| compound | symmetry | system | method | remark | result | lab value |
|---|---|---|---|---|---|---|
| rutile germanium dioxide | No. 136 | TiO2 (rutile) type input geometry | rigid-ion Morse (force field) | - | volume 9 Å3/atom | volume 9.26 Å³/atom (diffraction) |
| SnSiO4 | No. 3 | +1% uniaxial deformation along [010] | DFT-r2SCAN | - | volume 14 Å3/atom | - |
| intermetallic TiRu2Al | No. 225 | lattice parameters set to TiNi2Al values | DFT-r2SCAN | - | bulk modulus B0 354 GPa | - |
| barium strontium ruthenium oxide Ba3SrRu2O9 | No. 164 | - | DFT-r2SCAN | doubtful: the cell isn't fully relaxed | computed VBM–CBM gap 0.3 eV | - |
| In | R-3m | - | DFT (LDA) | doubtful | DOS near EF (about ±0.4 eV) 0.410 states/eV per atom; ρλ along the c-axis 6.389 10⁻¹⁶ Ω m² | - |
| scandium niobium silicide ScNbSi | No. 69 | - | DFT-r2SCAN | - | longest Nb–neighbour distance in the first coordination sphere 3.521 angstrom | - |
| Cu5FBr4 | No. 139 | - | GFN1-xTB (tight binding) | - | computed VBM–CBM gap 0.6 eV | - |
| potassium lanthanum zirconium oxide KLaZr2O6 | No. 121 | - | PBEsol+D3(BJ) | - | computed lowest direct band-gap energy E_dir 3.817 eV | - |
| vanadium niobium oxide VNbO4 | No. 113 | (110) in-plane biaxial strain of -0.8% | DFT-PBEsol | - | lattice strain Δd/d0 of the (110) planes 0.324 % | - |
| 8H-zinc sulfide | - | (0001) in-plane biaxial strain of -1.2% | PET-OMat-S (machine-learned potential) | - | volume 20 Å3/atom | unstrained ZnS (8-layer polytype, P63mc): volume 19.71 Å³/atom (diffraction) |
| Ag (silver) | No. 166 | +3% uniaxial deformation along [1-100] | DFT (LDA) | - | DOS near EF (about ±0.2 eV) 0.283 states/eV per atom; average Fermi velocity 13.11 10⁵ m/s; uniaxial stress (+ tensile, − compressive) 3.096 GPa | - |
| Ga4AlP2Bi3 | No. 160 | - | PET-OMat-S (machine-learned potential) | - | wavenumber of the lowest-lying optical phonon at the Brillouin zone centre (negative if imaginary) 25.73 1/cm | - |
| intermetallic Li2ScTiRh4 | No. 166 | - | PET-OMat-S (machine-learned potential) | - | volume 14 Å3/atom | - |
| Fe2CoPt | Cmcm | +1.5% shear strain between [010] and [100] | DFT-PBEsol | - | mean nearest-neighbor separation 2.425 angstrom; shortest bond length from Pt to its first coordination sphere 2.520 angstrom; longest Pt–neighbour distance in the first coordination sphere 2.932 angstrom | - |
| Al2PAs | No. 160 | +2.4% (0001) biaxial strain, out-of-plane dimension fixed | GFN1-xTB (tight binding) | - | strain energy per atom 12.00 meV per atom; mean in-plane stress σ∥ (positive = tensile) 3.502 GPa | - |
| h-BN | P63/mmc | -1% uniaxial strain along [11-20] | rev-vdW-DF2 | - | average strain perpendicular to the loading direction 0.070 % | - |
| indium aluminum phosphide In3Al2P5 | No. 160 | - | GFN1-xTB (tight binding) | without LO-TO splitting | ω_max(Γ) 390 1/cm | - |
| gallium aluminum phosphide Ga3AlP4 | No. 156 | -2% uniaxial deformation along [0001] | DFT (LDA) | - | me* 0.17 m_e | - |
| aluminum indium nitride Al3InN4 | No. 221 | -1% uniaxial deformation along [110] | PET-OMat-S (machine-learned potential) | without LO-TO splitting | ω_max(Γ) 749 1/cm | - |
| MgMn5S3Se3 | No. 156 | - | revPBE | - | net spin moment 2.1 μ_B/atom | - |
| Ge2SnN4 | No. 160 | - | DFT-PBEsol | - | volume 11 Å3/atom | - |
| intermetallic Fe2CuNi5 | No. 47 | - | SevenNet-0 (machine-learned potential) | - | bulk modulus B0 166 GPa | - |
| indium gallium aluminum phosphide InGa2AlP4 | No. 8 | - | HSE03 | - | computed VBM–CBM gap 1.8 eV | - |
| Ga2AsBi | No. 156 | - | DFT-PBE | - | unit cell dimension a 4.302 angstrom; lattice parameter c 7.111 angstrom; density 6.169 g/cm³; mean nearest-neighbor separation 2.582 angstrom; shortest bond length from Ga to its first coordination sphere 2.516 angstrom; longest Ga–neighbour distance in the first coordination sphere 2.785 angstrom | - |